DFT results

HSE06 gives ordered Cd0.5Zn0.5S0.5Se0.5 (#160) (-4.5% [0001] uniaxial strain) a computed bandgap of 1.8 eV. As measured, Cd0.5Zn0.5S0.5Se0.5 (wurtzite, P63mc) has a band gap of 2.45 eV (film, 300 K, optical transmission). HSE06 predicts that BeCd3S2Te2 (#42) has a computed bandgap of 1.6 eV. EV93 gives Mg2Zn4S3Se3 (#10) (constrained to the Mg2Cd4S3Se3 lattice) a computed bandgap of 0.6 eV. HISS predicts that Mn3WB8 (Fmmm) has a computed bandgap of 0.0 eV. PBE0 predicts that ordered AlAs0.5Sb0.5 (#156) (+1% isotropic strain within the (0001) plane) has a computed bandgap of 1.5 eV. optPBE-vdW gives MoRu (#187) a computed bandgap of 0.0 eV. As measured, Mo0.5Ru0.5 (alloy) has a band gap of 0 eV (a metal, no gap). HSE06 gives MAX-phase Zr2InN (-1.5% isotropic strain within the (0001) plane) a computed bandgap of 0.0 eV. r²SCAN+D4 predicts that ordered K0.5Rb0.5BrF (#107) has a computed bandgap of 2.4 eV. evGW0@r²SCAN predicts that ordered K0.5Na0.5MgBi (#99) has a computed bandgap of 1.0 eV. HSE06 gives ZnHfN2 (#122) a computed bandgap of 3.2 eV. HSE12s predicts that Ti6Zn2C (#189) has a computed bandgap of 0.0 eV. DD-RSH-CAM predicts that BaBi2ZrO6 (#148) has a computed bandgap of 4.7 eV. AM05 gives Sc2O2Se (#164) a computed bandgap of 1.0 eV. PBEsol+D3(BJ) predicts that MgGa4O7 (#15) (external pressure of 1.5 GPa) has a computed bandgap of 2.7 eV. r2SCAN predicts that A15 V3Ge (Pm-3n) (-1.5% uniaxial strain along [001], other dimensions held) has a computed bandgap of 0.0 eV. Measurements on unstrained V3Ge (Pm-3n) find a band gap of 0 eV (a metal, no gap). CAM-B3LYP gives ordered Sn0.25Si0.375Ge0.375 (#8) a computed bandgap of 3.2 eV. HSE06 predicts that α-GeTe (R3m) (+0.5% biaxial strain in the (0001) plane) has a computed bandgap of 0.8 eV. Experiment gives unstrained GeTe (R3m) an optical gap of 0.8 eV (crystalline, approximate absorption edge, probably Burstein-shifted above the true gap). mBEEF predicts that SnSe (#156) (remark: doubtful: the gap is so narrow that the bands may be crossed or inverted) has a computed bandgap of 0.1 eV. When SnSe (orthorhombic Pnma layered) is measured, the band gap is 0.94 eV (powder, 300 K, diffuse reflectance). HSEsol predicts that ordered Hf0.5Zr0.25Ti0.25O2 (#35) (+2.4% isotropic strain within the (001) plane) has a computed bandgap of 4.3 eV. HSE06 predicts that BaLa3 (#123) has a computed bandgap of 0.0 eV. HSE06 gives TiNiSi2 (#31) a computed bandgap of 0.0 eV. HSE06 gives Hf3N4 (Pnma) a computed bandgap of 1.9 eV. Measurements on Hf3N4 (I-43d) find a band gap of 1.8 eV (at an unstated temperature, by x-ray absorption and emission). HSE06 predicts that Cs2SrPb2Se4 (C2/m) (-0.5% biaxial strain in the (001) plane) has a computed bandgap of 1.7 eV. HSE06 gives ordered ZnGeP1.5Sb0.5 (#5) (constrained to the Zn2Ge2P3As lattice) a computed bandgap of 1.5 eV. HSE06 predicts that Mg3ZnO4 (C2/m) (at 4.5 GPa) has a computed bandgap of 5.3 eV. WC predicts that hexagonal CdSe has a computed bandgap of 0.5 eV. Experimentally, it has a band gap of 1.75 eV (298 K). PBEsol gives CsKZnO2 (I4mm) a computed bandgap of 1.9 eV. HSE06 predicts that ordered Mg0.25Cd0.25Zn0.5Se (#121) has a computed bandgap of 2.4 eV. HSE06 gives ordered SrSe0.25Te0.25S0.5 (#65) a computed bandgap of 2.8 eV. DD-RSH-CAM predicts that MgCN2 (#194) (external pressure of 1.5 GPa) has a computed bandgap of 6.4 eV. rSCAN predicts that Cs4AgI3 (#65) has a computed bandgap of 2.4 eV. PBEsol+D3(BJ) predicts that rock-salt MgTe (+4.5% isotropic strain within the (111) plane) has a computed bandgap of 0.0 eV. Experimentally, unstrained MgTe (phase not stated) has a band gap of 3.6 eV.